| crystal | symmetry | case | expt. | functional | remark | result |
|---|---|---|---|---|---|---|
| LiPd | P-6m2 | - | - | DFT (PBE) | - | net magnetization 0.0 μ_B/atom |
| AcPdGe | No. 194 | - | - | r2SCAN meta-GGA | - | crystallographic density Dx 9.02 g/cm^3; crystal binding energy relative to isolated atoms 4.80 eV atom⁻¹; DOS at the Fermi level 0.781 per eV per atom |
| PuIr4B4 | No. 86 | - | - | r2SCAN meta-GGA | - | computed energy gap 0.0 eV |
| potassium hexafluorobismuthate (KBiF6) | No. 166 | - | - | HSE06 hybrid DFT | - | computed energy gap 5.0 eV |
| sodium thioarsenate (Na3AsS4) | No. 114 | - | - | DFT (PBEsol) | - | computed smallest valence-to-conduction band separation at the same k-point 1.39 eV |
| Mg2Zr4C5 | No. 164 | - | - | r2SCAN meta-GGA | - | mean atomic volume 13 Å3/atom |
| ilmenite-type lithium tantalate | - | - | LiTaO3 (R3c): band gap 4.71 eV (UV absorption edge) | DD-r2SCANH with spin-orbit coupling | - | computed energy gap 7.2 eV |
| Si: the Si(001) surface with 3 O and 3 H added, structure 06ed01 | - | - | - | Our DFT code (PBEsol) | - | energy difference ΔE with respect to the starting configuration -0.51 eV |
| KBaFe2O6 | No. 166 | - | - | r2SCAN meta-GGA | - | net magnetization 0.0 μ_B/atom |
| Ba2ZnAsN | No. 11 | (1 0 -1) face | - | r2SCAN+rVV10 | - | semilocal IP 2.07 eV; electron affinity (semilocal DFT) 1.20 eV |
| 4H polytype of SiC containing 10^20.5 Al dopant atoms/cm³ after growth at 2200 °C with anion share 1 | - | - | - | VASP (PBEsol) | - | log10 p (cm^-3) 20.50; supersaturation (μ − μ_sat) -0.202 eV |
| Ag2PtO2 | No. 164 | face: (0 0 1) | - | r2SCAN, with faces that a learned potential relaxed and DFT didn't | - | 5 nm particle formation energy from slabs optimized with a machine learning potential rather than DFT -0.172 eV atom⁻¹ |
| Sr2Al2O5 | Ima2 | - | - | NEVPT2 | - | Cr³⁺ ⁴T2 band energy 1.90 eV; Cr(III) ⁴T1(F) vertical excitation energy 2.96 eV |
| Heusler Pd2TiSn | No. 225 | - | - | r2SCAN+rVV10 | - | mean atomic volume 16 Å3/atom |
| MoSi2-type HfPd2 | - | - | - | r2SCAN meta-GGA | - | mean atomic volume 17 Å3/atom |
| protactinium (Pa) | No. 139 | - | density 15.4 g/cm³ (tetragonal, 298 K), cohesive energy 6.288 eV per atom (enthalpy of atomisation) | r2SCAN meta-GGA | - | crystallographic density Dx 15.67 g/cm^3; crystal binding energy relative to isolated atoms 6.37 eV atom⁻¹; DOS at the Fermi level 2.156 per eV per atom |
| Ge-doped BAs (10^18.76 cm⁻³) grown at 900 °C with an anion share of 0.5 | - | - | - | VASP (PBEsol) | - | log10 p (cm^-3) 18.76; acceptor level above the valence band maximum 0.0490 eV; log₁₀ solid solubility (cm⁻³) 18.67; supersaturation (μ − μ_sat) 0.0288 eV |
| PdPtGe | No. 62 | (0 0 1) face | - | r2SCAN meta-GGA | - | specific surface energy 1.2 J m-2 |
| Cs5GdO4 | No. 11 | - | - | r2SCAN meta-GGA | the magnetic order is undecided | maximum on-site magnetic moment 6.80 μB; magnetisation μ0M 0.28 T; ferromagnetic stabilization energy relative to the lowest competing magnetic order 0.0 meV per magnetic atom |
| Hf2OsIr2Pt3 | No. 12 | (0 0 1) face | - | r2SCAN meta-GGA | - | workfunction 4.9 eV |
| BiTh2N2 | No. 139 | - | - | HSE06 hybrid DFT | - | computed energy gap 0.0 eV |
| Lu2MgOs | No. 225 | - | - | r2SCAN+rVV10 | - | crystallographic density Dx 11.61 g/cm^3; energy relative to competing phases 23 meV/atom; crystal binding energy relative to isolated atoms 5.12 eV atom⁻¹; DOS at the Fermi level 0.54 per eV per atom |
| Pd(111) (ε = −0.3%, T = 180 °C) | - | - | - | VASP (RPBE) | - | center of the d band -1.55 eV; minimum exchange energy with the second layer 0.00 eV; atop M–CO stretch frequency 443 1/cm; desorption temperature T_des 500 K |
| C14 Laves phase ScTc2 | P63/mmc | (10-10) surface | - | DFT (PBE) | - | workfunction 3.7 eV |
| Rb2ZnO2 | No. 72 | native O interstitial | - | r2SCAN meta-GGA | - | E_bind (single O interstitial) 0.32 eV; ΔV_rel(O_i) 15.4 Å³; change in total cell magnetisation on addition of one oxygen atom 0.00 μB |
| calcite CaCO3 | R-3c | - | - | r2SCAN meta-GGA | - | self-trapping energy for holes 0.92 eV; position of the hole polaron level relative to the valence band edge 2.10 eV |
| Mg2Rh2Al | Immm | - | - | r2SCAN meta-GGA | - | net magnetization 0.0 μ_B/atom |
| ZnNiF6 | No. 102 | - | - | r2SCAN+rVV10 | - | crystallographic density Dx 4.41 g/cm^3; energy relative to competing phases 14 meV/atom; crystal binding energy relative to isolated atoms 3.56 eV atom⁻¹ |
| K2Ac2Bi2O | No. 139 | - | - | HSE06 hybrid DFT | - | computed smallest valence-to-conduction band separation at the same k-point 0.24 eV |
| copper thiophosphate (Cu3PS4) | No. 186 | - | - | r2SCAN+rVV10 | - | formation energy per atom -0.3 eV atom⁻¹ |
| GaSe, doped with 10^17.55 cm⁻³ Cd and 10^20.5 cm⁻³ Te, grown at 800 °C with anion share 1 | - | - | - | VASP (PBEsol) | in holes, at the solubility limit | log10 of the doping limit per cubic centimeter 17.94 |
| MoS2: monolayer MoS2 with 3 Mo removed, structure 97f025 | - | - | - | Our DFT code (PBEsol) | - | energy difference ΔE with respect to the starting configuration -0.39 eV |